K5RbS6 (space group #38), -1.5% isotropic strain within the (100) plane
functional: PBE
remark: without LO-TO splitting
top optical phonon: 465 cm⁻¹

Cd3InScO6 (space group #160)
functional: SevenNet-l3i5 (machine-learned potential)
remark: without LO-TO splitting
top optical phonon: 561 cm⁻¹

rock-salt LaP (space group Fm-3m), +1.2% biaxial strain in the (001) plane
functional: PBEsol
remark: without LO-TO splitting
top optical phonon: 185 cm⁻¹

SiS2-type BeBr2, -3.6% [001] uniaxial strain
functional: PBE+D3(BJ)
remark: without LO-TO splitting
top optical phonon: 605 cm⁻¹
observed: unstrained BeBr2 (Ibam): highest zone-centre phonon = 585 cm⁻¹ (powder, Raman spectroscopy)

PbSc2TiO6 (space group #155)
functional: MACE-MPA-0 (machine-learned potential)
remark: without LO-TO splitting
top optical phonon: 697 cm⁻¹

WReO6 (space group #123)
functional: MACE-MPA-0 (machine-learned potential)
remark: without LO-TO splitting
top optical phonon: 930 cm⁻¹

Cd3SeTe2 (space group #164)
functional: PET-OMAD-S (machine-learned potential)
remark: without LO-TO splitting
top optical phonon: 132 cm⁻¹

C, two-dimensional crystal, +1% in-plane uniaxial strain perpendicular to the shortest lattice vector
functional: revPBE
remark: doubtful: the k-mesh, or the interpolation on it, may be too coarse; without LO-TO splitting
top optical phonon: 1540 cm⁻¹

1T-PtTe2, (10-10) plane strained biaxially by +2%, remaining dimensions unchanged
functional: PBE+D3(BJ)
remark: without LO-TO splitting
top optical phonon: 165 cm⁻¹

chalcopyrite LiInTe2 (space group I-42d), +4.5% biaxial strain in the (001) plane, other dimensions held
functional: SevenNet-l3i5 (machine-learned potential)
remark: without LO-TO splitting
top optical phonon: 258 cm⁻¹

Mn3PtNi8 (space group C2/m)
functional: MACE-MPA-0 (machine-learned potential)
remark: without LO-TO splitting
top optical phonon: 283 cm⁻¹

tetragonal BaTiO3 (space group P4mm), at 4 GPa
functional: optB88-vdW
remark: without LO-TO splitting
top optical phonon: 538 cm⁻¹
observed: BaTiO3 (P4mm) at ambient pressure: highest zone-centre phonon = 519 cm⁻¹ (polycrystal, Raman)

PbHgS2 (space group R3m)
functional: PBE+D3
remark: without LO-TO splitting
top optical phonon: 236 cm⁻¹

tetragonal PbTiO3 (space group #99)
functional: RPBE+U
remark: doubtful: it relaxed to a cell whose proportions differ from the given one's by over 8%; without LO-TO splitting
top optical phonon: 763 cm⁻¹
observed: highest zone-centre phonon = 626.8 cm⁻¹ (tetragonal perovskite, ceramic, 300 K, unpolarised Raman)

B2 CoGa (space group Pm-3m), -2.4% uniaxial strain along [110]
functional: PET-OMAD-S (machine-learned potential)
remark: without LO-TO splitting
top optical phonon: 247 cm⁻¹

Ta2SiGe (space group Pmm2), +1.5% uniaxial strain along [010]
functional: PBEsol
remark: without LO-TO splitting
top optical phonon: 362 cm⁻¹

Ba2SbI (space group #123), (001) plane strained biaxially by +2.4%, remaining dimensions unchanged
functional: PBE
remark: without LO-TO splitting
top optical phonon: 108 cm⁻¹

CuAu-ordered InGaSb2, -1.2% [100] uniaxial strain
functional: MACE-MPA-0 (machine-learned potential)
remark: without LO-TO splitting
top optical phonon: 194 cm⁻¹

AlB2 (space group #191)
functional: PET-OMat-S (machine-learned potential)
remark: without LO-TO splitting
top optical phonon: 961 cm⁻¹
observed: highest zone-centre phonon = 980 cm⁻¹ (hexagonal AlB2-type, Raman scattering)

Sr2PbNbO6 (space group #123)
functional: SevenNet-l3i5 (machine-learned potential)
remark: without LO-TO splitting
top optical phonon: 610 cm⁻¹

InGaP2 (space group #156), +2.4% isotropic strain within the (0001) plane
functional: GFN1-xTB (tight binding)
remark: without LO-TO splitting
top optical phonon: 329 cm⁻¹
observed: unstrained InGaP2 (alloy, F-43m): highest zone-centre phonon = 372 cm⁻¹ (infrared transmission)

TiSnSSe3, two-dimensional crystal, uniaxial ε = +1% along the shortest lattice translation
functional: PBE
remark: without LO-TO splitting
top optical phonon: 328 cm⁻¹

Ca6SnBiN2 (space group #225)
functional: PBEsol
remark: without LO-TO splitting
top optical phonon: 393 cm⁻¹

HgTe (space group #154)
functional: r²SCAN
remark: without LO-TO splitting
top optical phonon: 177 cm⁻¹
observed: HgTe (zinc blende, F-43m): highest zone-centre phonon = 116 cm⁻¹ (film, 1.5 K, resonant Raman scattering)